Formula	Space group	System	Theory	Remark	Result	measured
C<sub>12</sub>H<sub>4</sub>I<sub>4</sub>Te<sub>2</sub>S<sub>4</sub>	No. 2	-	r2SCAN+D3(BJ)-ATM	-	CBM effective mass 0.66 mₑ	-
C<sub>2</sub>H<sub>8</sub>ClNOGe	No. 2	at 4.5 GPa	rev-vdW-DF2	-	directional harmonic mean hole mass ⟨1/m<sub>h</sub>*⟩⁻¹ 2.149 mₑ	-
KBaAs	F-43m	-	SOGGA	-	Voigt–Reuss–Hill shear modulus 11.28 GPa; polycrystalline Young's modulus (Hill) 29.32 GPa; single-crystal elastic constant C11 45.28 GPa; single-crystal elastic constant C12 13.99 GPa; single-crystal elastic constant C44 9.03 GPa	-
C<sub>4</sub>H<sub>12</sub>Br<sub>4</sub>FeAs	No. 216	at 1 GPa	GW (G0W0 from HSE06)	-	theoretical band gap E<sub>g</sub> 5.0 eV	-
RuFe<sub>2</sub>AlC	No. 123	spins up-up-down	DFT-PBEsol	-	mean nearest-neighbor separation 2.047 Å	-
Ti<sub>2</sub>MoN<sub>3</sub>	No. 71	at 6 GPa	DFT-r2SCAN	-	atomic volume 10 Å³ per atom	-
Hf<sub>2</sub>SnSSe<sub>5</sub>	No. 156	+2% biaxial strain in the (0001) plane	r2SCAN+D3(BJ)	-	theoretical band gap E<sub>g</sub> 0.8 eV	-
Sc<sub>4</sub>O	No. 64	+3.6% shear strain between [001] and [010]	MACE-MPA-0 (machine-learned potential)	-	E(ε) − E(0) 3.482 meV per atom; shear stress component 1.593 GPa	-
antiperovskite Y<sub>3</sub>SnC	-	-	WC	-	electronic density of states near the Fermi level (within about 0.2 eV) 0.447 states/eV per atom	-
La<sub>2</sub>Pd<sub>4</sub>Pt<sub>2</sub>In	No. 12	-	DFT-HSE06	doubtful: it includes the strain energy of another functional's geometry	ΔH<sub>f</sub> -1.0 eV/atom	-
Ni<sub>4</sub>CuSn	No. 12	-	LDA (VWN)	-	electronic density of states near the Fermi level (within about 0.2 eV) 0.812 states/eV per atom	-
PbGa<sub>2</sub>	No. 139	-	DFT-PBEsol	without LO-TO splitting	top zone-centre optical mode 117 cm^-1	-
C15H10O2	P-1	-	r2SCAN+D3(BJ)	without LO-TO splitting	top zone-centre optical mode 3231 cm^-1	-
BaVSbO<sub>6</sub>	No. 149	-	PET-OMAD-S (machine-learned potential)	-	single-crystal elastic constant C44 32.41 GPa; Poisson's ratio (Voigt–Reuss–Hill average) 0.322; longitudinal wave speed c<sub>L</sub> in a polycrystal 5.236 km s⁻¹; polycrystalline shear wave velocity 2.685 km s⁻¹; Debye characteristic temperature from elastic data 364.9 K	-
C22H17N	C2	at 1 GPa	HSE06+D3	-	theoretical minimum direct energy gap 3.694 eV	-
HgZrF<sub>6</sub>	No. 163	-	DFT-PBEsol	doubtful	directional harmonic mean hole mass ⟨1/m<sub>h</sub>*⟩⁻¹ 2.366 mₑ	-
Ru3Ge	Pm-3m	-	HISS	-	magnetic moment per atom 1.1 μB per atom	-
C7H10O5	P1	at 4 GPa	MACE-MPA-0+D3(BJ) (machine-learned potential)	doubtful: it relaxed to a cell whose proportions differ from the given one's by over 8%	atomic volume 8 Å³ per atom	C7H10O5 (P1) at ambient pressure: volume 8.71 Å³/atom (100 K, diffraction)
Mg<sub>3</sub>RuAu<sub>2</sub>	No. 123	-	PET-OMat-S (machine-learned potential)	without LO-TO splitting	top zone-centre optical mode 320 cm^-1	-
BaMg<sub>2</sub>Hg<sub>3</sub>O<sub>6</sub>	No. 12	-	DFT-HSE06	doubtful	CBM effective mass 0.66 mₑ	-
SnPt<sub>2</sub>S<sub>2</sub>Se<sub>4</sub>	No. 156	-0.75% uniaxial strain along [0001]	r2SCAN+D3(BJ)	-	average transverse strain 0.081 %	-
K<sub>2</sub>CuAuC<sub>4</sub>	No. 123	on the lattice of Rb2CuAuC4	DSH	-	theoretical band gap E<sub>g</sub> 4.3 eV	-
CdCu<sub>2</sub>ZnO<sub>4</sub>	No. 65	-	DFT-r2SCAN	-	atomic volume 10 Å³ per atom	-
ZrTi<sub>2</sub>S	No. 63	-	DFT-HSE06	-	Debye characteristic temperature from elastic data 535.0 K	-